First-principles data

crystal, space group, system, measured, functional, remark, result
hexagonal copper magnesium arsenide CuMg4As3, P-6m2, P = 4 GPa, -, r²SCAN, -, density of states within about 0.2 eV of the Fermi energy 0.203 states/eV per atom
Sb2Se2Te, -, 2D sheet, -, PBEsol, -, theoretical bandgap 0.76 eV
trigonal Cd4Hg2SSe5, P3m1, -, -, Stillinger-Weber (force field), -, volume per atom 27.3 Å3/atom
PtSSe, -, "sheet, -1% biaxial strain in its plane", -, MS2, -, theoretical smallest direct gap 1.979 eV
moschelite (HgI), -, [100] axis strained uniaxially by -0.75%, unstrained HgI (I4/mmm): volume 35.39 Å³/atom (diffraction), r²SCAN+D3(BJ), -, volume per atom 35.9 Å3/atom
cubic intermetallic MnCoAgSn, F-43m, [111] axis strained uniaxially by +1.6%, -, SCAN, doubtful, volume per atom 16.3 Å3/atom
MnBi2Se4, C2/m, "-1.5% biaxial strain in the (001) plane, other dimensions held", -, PBEsol, -, net magnetic moment μ 0.71 μB per atom
AlSc2N3, C2/m, -, -, PBE, -, theoretical bandgap 0.43 eV
ZrSiO4, P321, -, "ZrSiO4 (zircon, I41/amd): formation enthalpy -2033.4 kJ/mol, or -3.5125 eV/atom", PBE, doubtful: it includes the strain energy of another functional's geometry, formation energy per atom -2.91 eV/atom
cubic SrZrO3, Pm-3m, P = 1.5 GPa, "SrZrO3 (cubic perovskite, Pm-3m) at ambient pressure: a = 4.154 Å; SrZrO3 (cubic, Pm-3m) at ambient pressure: density 5.48 g/cm³ (theoretical density)", PBEsol, -, cell parameter a 4.121 Å; D_calc 5.381 g/cm^3; average distance from each atom to its closest neighbor 2.231 Å; d_min(Sr–first shell) 2.914 Å; maximum distance from Sr to its first-shell neighbors 2.914 Å; ΔV/V -0.887 %
monoclinic Cd6S5Se, Cm, +1% isotropic strain within the (001) plane, -, RPBE, -, ΔE vs. the undeformed cell 1.074 meV atom⁻¹; average in-plane stress (tensile positive) 0.626 GPa
TiAl3-type Pd3In, I4/mmm, started as I4/mmm (form 2), -, LDA, -, density of states within about 0.2 eV of the Fermi energy 0.419 states/eV per atom; average Fermi velocity 6.283 10⁵ m/s
monoclinic hafnium zirconium oxide HfZrO4, Pc, -, -, r²SCAN, doubtful: it includes the strain energy of another functional's geometry, formation energy per atom -3.84 eV/atom
hexagonal sodium lithium telluride NaLiTe2, P6_3/mmc, -0.75% isotropic strain within the (0001) plane, -, PBEsol+D3(BJ), doubtful, density of states within about 0.2 eV of the Fermi energy 0.070 states/eV per atom
ZnSiN2, P-6m2, at 1.5 GPa, -, PBE+D3(BJ), -, ΔV/V -1.470 %
W3ZrSe8, Pmm2, +0.5% uniaxial strain along [001], -, GFN1-xTB (tight binding), -, volume per atom 20.0 Å3/atom
CdBi2S4, -, sheet, -, HSEsol, -, theoretical smallest direct gap 2.136 eV
tetragonal hafnium molybdenum nitride HfMoN2, P4/mmm, in the unit cell of HfZrN2, -, PBEsol, -, density of states within about 0.2 eV of the Fermi energy 0.722 states/eV per atom; average Fermi velocity 4.552 10⁵ m/s
I-AuBr, -, +2% isotropic strain within the (110) plane, -, r²SCAN+D3(BJ), -, ε∞ (isotropic average) 5.107
cubic nickel nitride Ni3N4, Fd-3m, in the unit cell of Ni3O4, -, PBEsol, -, theoretical bandgap 0.00 eV
rhombohedral indium gallium nitride InGa4N5, R3m, sheared by +3% between the [11-20] and [1-100] axes, -, PBE, -, electron effective mass m* 0.09 m0
rhombohedral MoAsF, R3m, -, -, HSE06, -, theoretical smallest direct gap 2.167 eV
TiSi3O8, C2, -, -, PBEsol, -, formation energy per atom -2.91 eV/atom
PtAuCu2Zn4, Pmmm, -, -, PBEsol, -, density of states within about 0.2 eV of the Fermi energy 0.268 states/eV per atom
hexagonal tantalum niobium nitride TaNbN2, P-6m2, P-6m2 atomic arrangement with 62% mixed pairs, -, PBE, -, density of states within about 0.4 eV of the Fermi energy 0.089 states/eV per atom; total energy with respect to the P-6m2 configuration with 25% unlike-atom pairs 0.388 meV atom⁻¹
cubic SrTiO3, -, [111] axis strained uniaxially by +2.4%, "unstrained SrTiO3 (cubic perovskite, Pm-3m): smallest direct gap 3.75 eV", GW (G0W0@PBE), -, theoretical smallest direct gap 3.511 eV
monoclinic ruthenium cobalt nickel silicide RuCoNi2Si8, P2/m, -3% isotropic strain within the (001) plane, -, PBEsol, -, density of states within about 0.4 eV of the Fermi energy 0.258 states/eV per atom
hexagonal tantalum niobium carbide TaNbC2, P-6m2, -, -, WC, -, density of states within about 0.2 eV of the Fermi energy 0.433 states/eV per atom; average Fermi velocity 6.211 10⁵ m/s
Ga2PAs, P3m1, -, -, PBEsol+D3, doubtful: it includes the strain energy of another functional's geometry, formation energy per atom -0.33 eV/atom
Ga2TeSe, -, 2D sheet, -, SevenNet-l3i5+D3(BJ) (machine-learned potential), without LO-TO splitting, ω_max(Γ) 261 cm^-1
Ca3FeF8, Cmcm, -, -, PBE+U, -, formation energy per atom -3.81 eV/atom
orthorhombic intermetallic TiTaWMo, Cmm2, -, -, LDA, -, volume per atom 15.7 Å3/atom